Computed values

magnesium aluminum niobium oxide Mg4AlNbO8 (F-43m, cubic); DFT-r2SCAN; V/N: 10 A^3/atom
CaMoN2 (P63/mmc); DFT-HSE06; enthalpy of formation: -0.9 eV per atom
calcium tin sulfide CaSnS3 (Pnma, orthorhombic); DFT-r2SCAN; cell parameter a: 7.032 Å; b: 9.593 Å; unit-cell parameter c: 6.638 Å; crystallographic density D_x: 3.782 g cm⁻³; avg. NN distance r_NN: 2.608 Å
CaCd2Ga2N4 (Cm); PET-OMat-S (machine-learned potential); V/N: 14 A^3/atom
calcium tantalum niobium nitride Ca4TaNbN6 (C2, monoclinic); r²SCAN+D3(BJ)-ATM+SOC; harmonic mean of the directional hole effective masses: 0.580 m₀
Ba2GeI6 (R-3m, rhombohedral); PET-OMAD-S+D3(BJ) (machine-learned potential); frequency of the lowest Γ-point optical mode (negative values denote imaginary frequencies): 17.08 1/cm
intermetallic Pt3Al (P-6m2, hexagonal), in the Au3Al lattice; DFT (LDA); average DOS within approximately ±0.2 eV of the Fermi level: 0.577 states/eV per atom
intermetallic Mo2Co2PtNi (P4/mmm, tetragonal); DFT-HSE06; enthalpy of formation: 0.4 eV per atom
trilithium tantalate (I-42m, tetragonal), in the Li3VO4 lattice; DFT-HSE06 (remark: without LO-TO splitting); highest Γ-point phonon frequency: 871 1/cm
K2AgLiTeSe (I2_12_12_1, orthorhombic); DFT-HSE06; Debye temperature from elastic wave velocities: 200.9 K
copper bismuth tungsten oxide CuBiW2O8 (P1, triclinic), ε_biax = +0.5% in the (001) plane; DD-r²SCANH; calculated E_gap: 2.5 eV [observed: unstrained CuBiW2O8 (P1): band gap = 1.8 eV (powder, UV-visible absorption)]
NiCo (Pm-3m); HISS; V/N: 11 A^3/atom